* In3 Li1 P4 Sr1 [P-43m, No. 215]: GGA-PBEsol ΔE_f -0.4 eV atom⁻¹
* Mo2 N3 Nb1 [P-6, No. 174], +1.5% uniaxial strain along [0001], other dimensions held: revTPSS theoretical electronic band gap 0.0 eV
* As1 Cu3 Li3 P1 [P3m1, No. 156]: r2SCAN+rVV10 average DOS within approximately ±0.2 eV of the Fermi level 0.053 states/eV per atom
* cubic double perovskite Sr2MnWO6 [Fm-3m]: DFT-LDA (remark: doubtful) ΔE_f -2.8 eV atom⁻¹
* magnesium metagermanate [C2/m, No. 12]: MACE-MPA-0 (machine-learned potential) (remark: without LO-TO splitting) highest Γ-point phonon frequency 789 cm-1 [measured: MgGeO3 (R-3): highest zone-centre phonon 722 cm⁻¹ (powder, Raman and infrared spectroscopy)]
* Bi3 S2 Sb3 Se1 Te6, 2D form, -1.6% biaxial strain in its plane: GGA-PBEsol (remark: doubtful) EA 3.9 eV
* Se1 Te1 Ti1 [P-3m1, No. 164], +2% biaxial strain in the (0001) plane: DFT-LDA average DOS within approximately ±0.2 eV of the Fermi level 0.537 states/eV per atom, E_strained − E_unstrained 4.338 meV atom⁻¹, average in-plane normal stress (+ tensile, − compressive) 1.690 GPa
* C5 Sn6 [C2/m, No. 12], +2.25% shear strain between [010] and [001]: GGA-PBEsol average DOS within approximately ±0.4 eV of the Fermi level 0.292 states/eV per atom, E_strained − E_unstrained 1.613 meV atom⁻¹, σ_shear 1.476 GPa
* HfZrNbSe6 [P3m1]: revPBE average DOS within approximately ±0.2 eV of the Fermi level 0.329 states/eV per atom
* rhombohedral germanium monoselenide [R3m, No. 160]: PET-OMAD-S (machine-learned potential) (remark: without LO-TO splitting) highest Γ-point phonon frequency 143 cm-1 [measured: GeSe (gamma, hexagonal layered, P63mc): highest zone-centre phonon 269 cm⁻¹ (Raman spectroscopy)]
* PbSnHf2O6 [P4/mmm]: GGA-PBE theoretical minimum direct band gap 2.064 eV
* Sr2HfZrO6 [P4/mmm]: HSE06@PBE theoretical electronic band gap 5.3 eV
* Sb2Se2Te [R-3m]: GW (G0W0 from PBE) theoretical electronic band gap 0.3 eV
* Al2 La1 O6 Y1 [I-42m, No. 121]: SCAN theoretical electronic band gap 4.2 eV
* ilmenite magnesium metastannate: GGA-PBE directional harmonic mean hole mass ⟨1/m_h*⟩⁻¹ 2.019 m₀
* Sr2ScVO6 [P21/c]: PBE+U cell volume per atom 13 Å³/atom
* Ga3Al4P4As3 [R3m]: GFN1-xTB (tight binding) incompressibility 66 GPa
* Ga2AlAs2Sb [Imm2], -2.25% uniaxial strain along [100]: PET-OMAD-S (machine-learned potential) min. optical phonon freq. at Γ (imag. as negative) 62.15 cm-1
* Pb3HfZr2O9 [Cmmm]: GGA-PBE (remark: doubtful) directional harmonic mean hole mass ⟨1/m_h*⟩⁻¹ 0.518 m₀
* C2 Hf1 Si1 [P6₃mc, No. 186]: GGA-PBEsol (remark: doubtful) average ε_∞ 12.19, isotropically averaged refractive index n(λ → ∞) 3.491
* Ag2Cu3NiSn2 [Pm], +3% uniaxial strain along [001]: MACE-MPA-0 (machine-learned potential) E_strained − E_unstrained 3.425 meV atom⁻¹, uniaxial stress (tension positive) 2.162 GPa
* Nb1 Pt3 Se8 [P2/m, No. 10]: DFT-LDA (remark: doubtful: it includes the strain energy of another functional's geometry) ΔE_f -0.4 eV atom⁻¹
* Al1 As2 Ga1 [P3m1, No. 156]: GGA-PBEsol ΔE_f -0.4 eV atom⁻¹
* Ge1 O8 Sn3 [Pmmm, No. 47]: GGA-PBEsol calculated density 7.340 g/cc, mean nearest-neighbour (NN) spacing 2.086 Å, lattice parameter a 3.717 Å, b-axis length 5.012 Å, unit cell dimension c 6.762 Å, ⟨d⟩ from the Ge site to its 8 NNs 2.117 Å
* Pb1 Te2 Zn1 [P-4m2, No. 115]: GGA-PBE calculated density 5.730 g/cc, mean nearest-neighbour (NN) spacing 2.828 Å, lattice parameter a 4.616 Å, unit cell dimension c 7.178 Å, ⟨d⟩ from the Pb site to its 4 NNs 3.156 Å
* N2 Ti1 Zr1 [P-6m2, No. 187], +1.5% biaxial strain in the (0001) plane: GGA-PBEsol average DOS within approximately ±0.2 eV of the Fermi level 0.258 states/eV per atom, E_strained − E_unstrained 8.538 meV atom⁻¹, average in-plane normal stress (+ tensile, − compressive) 8.937 GPa
* F8 Sb1 Ta1 [P2/m, No. 10]: r2SCAN meta-GGA (remark: doubtful: it includes the strain energy of another functional's geometry) ΔE_f -2.9 eV atom⁻¹
* β′-TaRu, started as P4/mmm: rev-vdW-DF2 (remark: doubtful: it includes the strain energy of another functional's geometry) ΔE_f -0.3 eV atom⁻¹
* CuBiSCl2 [Cmcm]: LDA (VWN) theoretical electronic band gap 0.6 eV [measured: optical gap 1.25 eV (at an unstated temperature, by diffuse reflectance, on a polycrystalline sample)]
* γ-TiCu [P4/nmm], +0.75% uniaxial strain along [110]: r2SCAN meta-GGA theoretical electronic band gap 0.0 eV
* Cu2 Ga1 In1 Se4 [I-4, No. 82], +1% biaxial strain in the (001) plane: PET-MAD-S 1.6 (machine-learned potential) E_strained − E_unstrained 0.898 meV atom⁻¹, average in-plane normal stress (+ tensile, − compressive) 0.612 GPa
* Ge7 Si2 Sn1 [R3m, No. 160]: vdW-DF (remark: doubtful: it includes the strain energy of another functional's geometry) ΔE_f 0.1 eV atom⁻¹